Q: What does r2SCAN meta-GGA give for RhMo$_3$ [Pm-3n, No. 223]?
A: The Hill-averaged Poisson ratio is 0.334, the polycrystalline longitudinal sound velocity is 6.276 km s⁻¹, the shear sound speed (polycrystalline) is 3.132 km s⁻¹ and the θ$_D$^el is 421.8 K.

Q: What does DFT (PBEsol) give for Sr3InO [Pm-3m]?
A: The Hill-averaged Poisson ratio is 0.317.

Task: estimate the HSE12 result for NbOsP [F-43m].
Answer: Hill-averaged Poisson ratio 0.333, polycrystalline longitudinal sound velocity 5.928 km s⁻¹, shear sound speed (polycrystalline) 2.970 km s⁻¹ and θ$_D$^el 389.5 K

Q: What does r2SCAN meta-GGA give for Al$_2$RuHf [F-43m, No. 216]?
A: The Hill-averaged Poisson ratio is 0.386.

Q: What does HSE06 hybrid DFT give for NiIrV$_6$ [Pm-3, No. 200]?
A: The Hill-averaged Poisson ratio is 0.294, the polycrystalline longitudinal sound velocity is 6.688 km s⁻¹, the shear sound speed (polycrystalline) is 3.615 km s⁻¹ and the θ$_D$^el is 513.6 K.

Q: What does DFT (PBEsol) give for zinc-blende MgS?
A: The Hill-averaged Poisson ratio is 0.359, the polycrystalline longitudinal sound velocity is 6.313 km s⁻¹, the shear sound speed (polycrystalline) is 2.964 km s⁻¹ and the θ$_D$^el is 351.7 K.

Task: estimate the rVV10 result for FeCo3S4 [I-42m].
Answer: Hill-averaged Poisson ratio 0.255

Q: What does MACE-MPA-0 (machine-learned potential) give for Zn$_6$GeO$_8$ [Fm-3m, No. 225]?
A: The Hill-averaged Poisson ratio is 0.341, the polycrystalline longitudinal sound velocity is 6.014 km s⁻¹, the shear sound speed (polycrystalline) is 2.954 km s⁻¹ and the θ$_D$^el is 447.5 K.

Task: estimate the SevenNet-l3i5 (machine-learned potential) result for TaCsF$_3$ [Pm-3m, No. 221].
Answer: Hill-averaged Poisson ratio 0.367

Q: What does DFT (PBEsol) give for Hf$_3$CdN$_4$ [Pm-3m, No. 221]?
A: The Hill-averaged Poisson ratio is 0.253, the polycrystalline longitudinal sound velocity is 6.040 km s⁻¹, the shear sound speed (polycrystalline) is 3.472 km s⁻¹ and the θ$_D$^el is 504.8 K.

Q: What does DFT (PBEsol) give for InYAuAg [F-43m]?
A: The Hill-averaged Poisson ratio is 0.371, the polycrystalline longitudinal sound velocity is 3.617 km s⁻¹, the shear sound speed (polycrystalline) is 1.639 km s⁻¹ and the θ$_D$^el is 201.7 K.

Q: What does DFT (PBEsol) give for Mo2PtNi [Cmmm]?
A: The Hill-averaged Poisson ratio is 0.298, the polycrystalline longitudinal sound velocity is 5.872 km s⁻¹, the shear sound speed (polycrystalline) is 3.152 km s⁻¹ and the θ$_D$^el is 435.4 K.

Task: estimate the DFT (PBEsol) result for Zn$_4$W$_2$Ti$_5$Sc [I4/mmm, No. 139].
Answer: Hill-averaged Poisson ratio 0.306, polycrystalline longitudinal sound velocity 5.069 km s⁻¹, shear sound speed (polycrystalline) 2.678 km s⁻¹ and θ$_D$^el 355.8 K

Task: estimate the r2SCAN meta-GGA result for Sr2ScAlO6 [Fm-3m].
Answer: Hill-averaged Poisson ratio 0.295, polycrystalline longitudinal sound velocity 7.292 km s⁻¹, shear sound speed (polycrystalline) 3.930 km s⁻¹ and θ$_D$^el 565.9 K

Task: estimate the r2SCAN meta-GGA result for LuAu5 [F-43m].
Answer: Hill-averaged Poisson ratio 0.413, polycrystalline longitudinal sound velocity 3.188 km s⁻¹, shear sound speed (polycrystalline) 1.227 km s⁻¹ and θ$_D$^el 154.9 K

Q: What does DFT (PBEsol) give for AgY [Pm-3m, No. 221]?
A: The Hill-averaged Poisson ratio is 0.313, the polycrystalline longitudinal sound velocity is 4.090 km s⁻¹, the shear sound speed (polycrystalline) is 2.134 km s⁻¹ and the θ$_D$^el is 250.1 K.

Task: estimate the DFT (PBEsol) result for IrCu$_2$Ti [Pmm2, No. 25].
Answer: Hill-averaged Poisson ratio 0.324, polycrystalline longitudinal sound velocity 5.097 km s⁻¹, shear sound speed (polycrystalline) 2.602 km s⁻¹ and θ$_D$^el 367.4 K

Task: estimate the vdW-DF-cx result for AlCaF$_6$ [Fm-3m, No. 225].
Answer: Hill-averaged Poisson ratio 0.340

Task: estimate the HSE06 hybrid DFT result for Cu$_4$NiZr [F-43m, No. 216].
Answer: Hill-averaged Poisson ratio 0.363, polycrystalline longitudinal sound velocity 4.934 km s⁻¹, shear sound speed (polycrystalline) 2.288 km s⁻¹ and θ$_D$^el 324.5 K

Q: What does SevenNet-l3i5 (machine-learned potential) give for TiZrCl$_6$ [Fm-3m, No. 225] (remark: not the ground state)?
A: The Hill-averaged Poisson ratio is 0.286, the polycrystalline longitudinal sound velocity is 5.364 km s⁻¹, the shear sound speed (polycrystalline) is 2.938 km s⁻¹ and the θ$_D$^el is 311.2 K.

Task: estimate the DFT (PBEsol) result for Pd3Cu [Pmm2].
Answer: Hill-averaged Poisson ratio 0.372, polycrystalline longitudinal sound velocity 4.820 km s⁻¹, shear sound speed (polycrystalline) 2.172 km s⁻¹ and θ$_D$^el 303.3 K

Task: estimate the HSE06 hybrid DFT result for TiZr$_3$N [Pm-3m, No. 221].
Answer: Hill-averaged Poisson ratio 0.252, polycrystalline longitudinal sound velocity 6.577 km s⁻¹, shear sound speed (polycrystalline) 3.788 km s⁻¹ and θ$_D$^el 477.6 K

Q: What does DFT (PBEsol) give for VLuBa$_2$O$_6$ [Fm-3m, No. 225]?
A: The Hill-averaged Poisson ratio is 0.260, the polycrystalline longitudinal sound velocity is 6.130 km s⁻¹, the shear sound speed (polycrystalline) is 3.491 km s⁻¹ and the θ$_D$^el is 485.2 K.

Task: estimate the DFT (PBEsol) result for VAg$_3$Te$_4$ [P-43m, No. 215].
Answer: Hill-averaged Poisson ratio 0.326, polycrystalline longitudinal sound velocity 2.345 km s⁻¹, shear sound speed (polycrystalline) 1.192 km s⁻¹, θ$_D$^el 126.9 K and directionally averaged hole effective mass (harmonic mean) 0.411 mₑ

Task: estimate the BEEF-vdW result for PtV$_3$N [Pm-3m, No. 221].
Answer: Hill-averaged Poisson ratio 0.287, polycrystalline longitudinal sound velocity 6.405 km s⁻¹, shear sound speed (polycrystalline) 3.502 km s⁻¹ and θ$_D$^el 504.4 K

Q: What does DFT (PBEsol) give for CuPdRuNb [Pmmm, No. 47]?
A: The Hill-averaged Poisson ratio is 0.311, the polycrystalline longitudinal sound velocity is 5.851 km s⁻¹, the shear sound speed (polycrystalline) is 3.063 km s⁻¹ and the θ$_D$^el is 423.1 K.

Q: What does DFT-LDA give for Cu3PSe4 [P-43m]?
A: The Hill-averaged Poisson ratio is 0.361, the polycrystalline longitudinal sound velocity is 4.481 km s⁻¹, the shear sound speed (polycrystalline) is 2.089 km s⁻¹ and the θ$_D$^el is 259.6 K.

Task: estimate the HSE06 hybrid DFT result for CaSiF6 [Fm-3m].
Answer: Hill-averaged Poisson ratio 0.313, polycrystalline longitudinal sound velocity 6.569 km s⁻¹, shear sound speed (polycrystalline) 3.429 km s⁻¹ and θ$_D$^el 459.0 K

Task: estimate the rev-vdW-DF2 result for HfPtS2Se2 [Cm].
Answer: Hill-averaged Poisson ratio 0.287

Task: estimate the DFT (PBEsol) result for RhIrMoV [Pmmm, No. 47].
Answer: Hill-averaged Poisson ratio 0.287, polycrystalline longitudinal sound velocity 6.128 km s⁻¹, shear sound speed (polycrystalline) 3.351 km s⁻¹ and θ$_D$^el 463.0 K

Q: What does DFT (PBEsol) give for zinc-blende GaN (pressure: 3 GPa)?
A: The Hill-averaged Poisson ratio is 0.274, the polycrystalline longitudinal sound velocity is 7.446 km s⁻¹, the shear sound speed (polycrystalline) is 4.157 km s⁻¹ and the θ$_D$^el is 616.1 K.
Measurements on GaN (P63mc) at ambient pressure find a Poisson's ratio of 0.18 (single crystal, 298 K), a transverse speed of sound of 4.444 km/s (single crystal, average of measured single-crystal elastic constants) and a Debye temperature of 600 K (298 K). Measurements on GaN (wurtzite, P63mc) at ambient pressure find a longitudinal speed of sound of 8 km/s.

Task: estimate the rVV10 result for AlCdIrTi [F-43m, No. 216].
Answer: Hill-averaged Poisson ratio 0.415